Computed values

CrWB8 (space group Pmn2_1, orthorhombic), at p = 12 GPa by hybrid DFT (HSE06) => theoretical band gap 0.00 eV
anticotunnite dilithium oxide, at p = 4 GPa by DD-RSH-CAM => theoretical band gap 10.02 eV; vs measured: Li2O (Fm-3m) at ambient pressure: band gap 8.0 eV
hexalithium uranate (space group R-3m, rhombohedral) by hybrid DFT (HSE06) => theoretical band gap 4.12 eV
Ti3Co3GeSi2 (space group P-6) by TPSS => theoretical band gap 0.00 eV
Sr3CaAu6Ag2 (space group F222), at 1 GPa by DFT (r2SCAN) => theoretical band gap 0.00 eV
manganese fluorotitanate (space group Fm-3m, cubic) by DFT (LDA) => theoretical band gap 0.86 eV
ZrSn2 (space group I4_1/amd, tetragonal) by DFT (r2SCAN) => theoretical band gap 0.00 eV
LaPd5Al4 (space group P4/mmm, tetragonal) by LDA (VWN) => theoretical band gap 0.00 eV
Cu2TiS3 (space group Cc, monoclinic), same cell size and shape as Cu2SnS3 by hybrid DFT (HSE06) => theoretical band gap 1.40 eV
Ba3CaTa4Ir4 (space group I4mm, tetragonal) by DFT (r2SCAN) => theoretical band gap 0.00 eV
Ni4SnSiO8 (space group F-43m, cubic), moments aligned in the same direction by r²SCANh => theoretical band gap 2.84 eV
RhCd3Cu4 (space group I4/mmm) by DFT (PBEsol) => theoretical band gap 0.00 eV
CaCu2TiS4 (space group I222, orthorhombic), at p = 3 GPa by WC => theoretical band gap 0.00 eV
MnFeCoNi (space group I-4m2, tetragonal), at p = 6 GPa by PBEsol+DMFT => theoretical band gap 0.00 eV
BeCdZnSe3 (space group Imm2), -3.6% uniaxial strain along [010] by hybrid DFT (HSE06) => theoretical band gap 2.25 eV
Cs2KRhF6 (space group Fm-3m, cubic) by hybrid DFT (HSE06) => theoretical band gap 4.66 eV
Hf2TiVO8 (space group Pmm2) by DFT (r2SCAN) => theoretical band gap 0.00 eV
LiNbCoAl (space group P42/mmc) by hybrid DFT (HSE06) => theoretical band gap 0.00 eV
ScAuTe2 (space group R-3m) by r²SCAN+SOC => theoretical band gap 0.00 eV
Ru2Al3 (space group I4/mmm, tetragonal), biaxially strained by -1.5% in the (001) plane by OFR2 => theoretical band gap 0.00 eV
TiCoNiAl (space group F-43m, cubic) by hybrid DFT (HSE06) => theoretical band gap 0.00 eV
TaRh3B (space group Pm-3m, cubic) by DFT (r2SCAN) => theoretical band gap 0.00 eV
Rb2Al2BiAsH2 (space group Pm, monoclinic), uniaxially strained by -1.6% along [010] by hybrid DFT (HSE06) => theoretical band gap 1.98 eV
Lu3O4Br (space group P4/mmm, tetragonal) by DFT (LDA) => theoretical band gap 0.82 eV